Simulation summary

At the DFT-PBE level, WMo$_2$ [Fmmm] (-2% axial strain in the [010] direction) shows a d$_{max}$ from W to its first coordination shell of 2.766 angstrom and an average transverse strain of 0.650 %.
According to DFT-r2SCAN, A15 Nb3Ga [Pm-3n] has a ρ of 8.414 g/cm^3, an average nearest-neighbour interatomic distance of 2.657 angstrom, a length of lattice vector a of 5.162 angstrom and an average of the 14 shortest interatomic distances from the Nb site of 2.999 angstrom. In experiments on Nb3Ga (Pm-3n), a = 5.171 Å (A15).
According to vdW-DF-C09, a sheet of WSSe (remark: doubtful) has an IP of 5.5 eV.
At the PBE+D3(BJ) level, black As (+3% axial strain in the [001] direction) shows a calculated electronic band gap of 0.0 eV. Experimentally, unstrained As (Cmce) has a band gap of 0.29 eV (quoted from a scanning tunnelling study).
At the DFT-PBE level, In$_2$GaP$_3$ [I$\bar{4}$m2] shows an E$_f$ of -0.3 eV atom⁻¹.
At the DFT-PBE level, VHfCN [P4/mmm] ((001) plane strained biaxially by +2%) shows a length of lattice vector a of 3.220 angstrom, a c-axis lattice parameter of 4.290 angstrom, a ρ of 9.537 g/cm^3, an average nearest-neighbour interatomic distance of 2.145 angstrom, a shortest bond length from C to its first coordination sphere of 2.145 angstrom and a d$_{max}$ from C to its first coordination shell of 2.277 angstrom.
According to DFT-PBEsol, fcc YH$_2$ (remark: without LO-TO splitting) has a top zone-centre optical mode of 1115 cm^-1.
At the DFT-PBEsol level, PtNi$_3$Ge$_2$Si$_2$ [Pm] (-0.5% axial strain in the [010] direction) shows a volume of 13 A^3/atom.
At the PET-OMAD-S (machine-learned potential) level, InGaAlN$_3$ [Cc] ((100) plane strained biaxially by +2.4%) shows a volume of 13 A^3/atom.
According to r2SCAN+D3(BJ), Mo4Se3S5 [Cm] (-1.2% biaxial strain in the (100) plane) has a harmonic mean of the directional hole effective masses of 0.877 m0, an E(ε) − E(0) of 4.900 meV/atom and a ⟨σ$_∥$⟩ (tension positive) of -3.325 GPa.
At the rSCAN level, Pb3STe2 [I4/mmm] shows a volume of 32 A^3/atom.
At the PET-OMat-S (machine-learned potential) level, Cu3Au-type NbIr$_3$ shows a compression modulus of 290 GPa.
At the DFT (LDA) level, PdCrO$_2$ [C2/m] (+1.5% axial strain in the [010] direction) shows a magnetic moment of 0.0 Bohr magnetons per atom.
At the DFT-r2SCAN level, FeCu$_3$Co$_4$Mn$_4$Ni$_4$ [I4mm] (under 2.5 GPa pressure) shows an average DOS within approximately ±0.4 eV of the Fermi level of 0.683 states/eV per atom, a degree of spin polarisation around E$_F$ of -38.81 % and a maximum atom-resolved spin moment of 3.325 μ_B.
According to LAK, Zr$_3$TiN$_4$ [P4/mmm] has an average DOS within approximately ±0.4 eV of the Fermi level of 0.374 states/eV per atom.
At the DFT (LDA) level, NiAs-type MoN [P6$_3$/mmc] shows a volume of 10 A^3/atom. As measured, MoN (P63mc) has a volume of 10.01 Å³/atom (diffraction).
At the DFT-PBE level, a sheet of TiTe$_2$ (strained +1.2% along both in-plane axes) shows an average nearest-neighbour interatomic distance of 2.789 angstrom, a distance between the outermost atomic planes of 3.451 angstrom, a shortest bond length from Te to its first coordination sphere of 2.789 angstrom and a d$_{max}$ from Te to its first coordination shell of 2.789 angstrom.
According to DFT-PBE, α-quartz SiO$_2$ [P3$_2$21] (uniaxial ε_[0001] = -3.6%, ε$_⊥$ = 0) has an average nearest-neighbour interatomic distance of 1.624 angstrom, a shortest bond length from Si to its first coordination sphere of 1.624 angstrom and a d$_{max}$ from Si to its first coordination shell of 1.627 angstrom.
At the DFT-HSE06 level, PbSrHf$_2$O$_6$ [P$\bar{6}$m2] shows a calculated direct gap E$_g$,dir of 4.029 eV.
According to DFT-PBEsol, Cu3Ti-type Cu$_3$Sn ((001) plane strained biaxially by +2.4%) has an average DOS within approximately ±0.2 eV of the Fermi level of 0.252 states/eV per atom, an E(ε) − E(0) of 6.704 meV/atom and a ⟨σ$_∥$⟩ (tension positive) of 3.161 GPa.
According to PBE+D2, MnS [Fm$\bar{3}$m] (remark: not the ground state) has a volume of 16 A^3/atom. When it is measured, the volume is 17.82 Å³/atom (diffraction).
According to DFT-PBE, Zr$_3$Ta$_2$Si$_3$ [P6$_3$/mcm] has an E$_f$ of -0.8 eV atom⁻¹.
At the DFT-PBEsol level, CoAgAl2 [P3m1] shows a magnetic moment of 0.3 Bohr magnetons per atom.
At the DFT-r2SCAN level, EuHfO$_2$Cl$_2$ [P4mm] (remark: doubtful) shows an average DOS within approximately ±0.2 eV of the Fermi level of 0.458 states/eV per atom and a degree of spin polarisation around E$_F$ of 77.15 %.